Computed values

1. manganic hydroxide [#1]: r²SCAN+rVV10 largest atomic moment 3.85 μB, magnetisation 0.90 T
2. cobalt hydroxyfluoride [#31]: r²SCAN+U+rVV10 largest atomic moment 2.61 μB, magnetisation 0.00 T, lead of parallel spins over the best other order -15 meV per magnetic atom
3. Al2CrS4 [#132]: r²SCAN+rVV10 largest atomic moment 3.43 μB, magnetisation 0.00 T, lead of parallel spins over the best other order -4 meV per magnetic atom
4. V2(PO4)F [#141]: r2SCAN meta-GGA largest atomic moment 2.17 μB, magnetisation 0.00 T, lead of parallel spins over the best other order -245 meV per magnetic atom
5. MnB2O4 [#20]: r²SCAN+U largest atomic moment 4.25 μB, magnetisation 0.00 T, lead of parallel spins over the best other order -7.6 meV per magnetic atom
6. CsBiMn4Cl6 [#216]: r²SCAN+U+rVV10 largest atomic moment 4.38 μB, magnetisation 0.00 T, lead of parallel spins over the best other order -22 meV per magnetic atom
7. cubic perovskite BaCrO3 [Pm-3m]: r2SCAN meta-GGA largest atomic moment 1.68 μB, magnetisation 0.00 T, size of the spin polarisation at Fermi level 0.0 %, lead of parallel spins over the best other order -31 meV per magnetic atom
8. Ti4NiCd [P4/mmm]: r2SCAN meta-GGA largest atomic moment 0.25 μB, magnetisation 0.00 T, size of the spin polarisation at Fermi level 0.0 %, lead of parallel spins over the best other order -3 meV per magnetic atom
9. YVGe [#139]: r2SCAN meta-GGA largest atomic moment 0.18 μB, magnetisation 0.00 T, size of the spin polarisation at Fermi level 0.0 %, lead of parallel spins over the best other order -8 meV per magnetic atom
10. Li2AgF4 [#41]: r2SCAN meta-GGA largest atomic moment 0.45 μB, magnetisation 0.00 T, lead of parallel spins over the best other order -67 meV per magnetic atom
11. CaMnBi2 [#129]: r2SCAN meta-GGA largest atomic moment 4.26 μB, magnetisation 0.00 T, size of the spin polarisation at Fermi level 0.0 %, lead of parallel spins over the best other order -260 meV per magnetic atom [measured: ordered moment = 3.73 μB (for Mn, 10 K, neutron powder diffraction)]
12. Gd3RhIr2Sn3 [#189]: r2SCAN meta-GGA largest atomic moment 7.07 μB, magnetisation 0.00 T, size of the spin polarisation at Fermi level 0.0 %, lead of parallel spins over the best other order 0.0 meV per magnetic atom